Calculated properties

Formula & Symmetry & System & Method & Remark & Result & measured \\
\hline
NaBa4Sb3O12 & Im-3m & on the r2SCAN+rVV10 structure & DFT (r2SCAN) & - & high-frequency dielectric constant 3.98 & - \\
zinc-blende copper(I) chloride & - & - & hybrid DFT (HSE06) & - & average volume per atom 20 Å3/atom & volume 19.90 Å³/atom (diffraction) \\
Cs$_2$CdGe$_3$S$_8$ & P2$_1$2$_1$2$_1$ & - & PBE+D3 & - & average volume per atom 28 Å3/atom & volume 28.32 Å³/atom (293 K, diffraction) \\
ErPdSb & F$\bar{4}$3m & - & r2SCAN+D3 & - & C$_{33}$ 167 GPa; C$_{44}$ 56.3 GPa; C$_{66}$ 56.3 GPa & - \\
AlB2-type chromium diboride & - & - & MS2 & - & C$_{33}$ 437 GPa; C$_{44}$ 171 GPa; C$_{66}$ 281 GPa & C33 343.3 GPa (single crystal, 300 K, rectangular parallelepiped resonance), C44 143.1 GPa (single crystal, 300 K, rectangular parallelepiped resonance), C66 233.2 GPa (single crystal, 300 K, rectangular parallelepiped resonance) \\
perovskite potassium cobalt fluoride & - & - & PBE+U & - & calculated E$_g$^dir 3.59 eV & - \\
hemimorphite (Zn$_4$Si$_2$O$_7$(OH)$_2$·H$_2$O) & - & - & DFT-PBEsol & - & heat of formation -1.8 eV/atom & formation enthalpy -3865 kJ/mol for Zn4Si2H4O10 (298.15 K, melt solution calorimetry) \\
inverse spinel cobalt gallate & Imma & - & DFT-PBEsol & - & average volume per atom 10 Å3/atom & - \\
Sc5Sn3 & P63/mcm & - & optB88-vdW & - & magnetic moment 0.0 Bohr magnetons per atom & - \\
nickel orthotellurate (Ni$_3$TeO$_6$) & R3 & geometry optimized at the r²SCAN+U level & G0W0@HSE06 & - & calculated E$_g$ 4.0 eV & band gap 2.6 eV (single crystal, optical transmittance) \\
zirconium silicon sulfide (ZrSiS) & P4/nmm & - & HSE06+D3 & - & C$_{33}$ 278 GPa; C$_{44}$ 104 GPa; C$_{66}$ 157 GPa & - \\
cubic cobalt(II) oxide & Fm$\bar{3}$m & - & rev-vdW-DF2 & without LO-TO splitting & highest Γ-point phonon frequency 372 cm^-1 & highest zone-centre phonon 336 cm⁻¹ (at room temperature, by infrared reflectivity, on a single crystal) \\
C15 GdRh$_2$ & - & - & LAK & - & average volume per atom 19 Å3/atom & - \\
BaCuTeF & P4/nmm & - & B3LYP & - & calculated E$_g$ 2.5 eV & band gap 2.3 eV \\
B2 nickel monoaluminide & - & - & revPBE+D3 & - & heat of formation -0.7 eV/atom & formation enthalpy -117.6 kJ/mol (298 K, solid alloy from solid Ni and Al) \\
hexagonal lanthanum bromide & - & - & revPBE+D3 & - & average volume per atom 30 Å3/atom & volume 30.98 Å³/atom (diffraction) \\
trinickel boride (Ni$_3$B) & Pnma & - & r2SCAN+rVV10 & - & average volume per atom 9 Å3/atom & volume 9.48 Å³/atom (293 K, diffraction) \\
lithium calcium aluminum fluoride (LiCaAlF$_6$) & P$\bar{3}$1c & - & revPBE+D3 & - & bulk modulus B 66 GPa & - \\
lead hexaferrite (PbFe$_{12}$O$_{19}$) & P6$_3$/mmc & - & r2SCAN, corrected for spin-orbit coupling & - & heat of formation -1.6 eV/atom & - \\
Zr2SnC MAX phase & P63/mmc & - & BLYP & - & isotropic modulus of rigidity 70.5 GPa; polycrystalline elastic modulus E 176 GPa; Poisson's ratio (polycrystalline average) 0.245; C$_{11}$ 207 GPa; C$_{12}$ 66.2 GPa; C$_{13}$ 70.1 GPa & Young's modulus 178 GPa \\
Sb2O3 & Fd-3m & - & DFT-PBE & - & average volume per atom 19 Å3/atom & volume 17.10 Å³/atom (diffraction) \\
rock-salt magnesium oxide & - & single point on the r2SCAN geometry & r2SCAN with independent particles and G0W0's gap, at 589 nm & - & index of refraction 1.64; birefringence 0.000 & refractive index 1.74 (at 589 nm) \\
rock-salt europium selenide & - & - & PBE+D3 & - & C$_{33}$ 136 GPa; C$_{44}$ 22.5 GPa; C$_{66}$ 22.5 GPa & C44 22.8 GPa (cubic, 77 K) \\
Sr$_2$CuO$_2$Br$_2$ & I4/mmm & - & B3LYP & it relaxed far from the starting structure; in its own antiferromagnetic order & magnetic moment 0.0 Bohr magnetons per atom & - \\